Calculated properties

tetragonal CaGe2Ir2 [I4/mmm]
functional: optB88-vdW
computed energy band gap: 0.0 eV

wolframite-type magnesium molybdate, at 6 GPa
functional: DD-RSH-CAM
computed direct band gap: 5.138 eV
experimental value: MgMoO4 (C2/m): optical gap = 4.97 eV (the energy at which the edge's Urbach tails converge, from 100 to 500 K, by optical absorption, on a single crystal)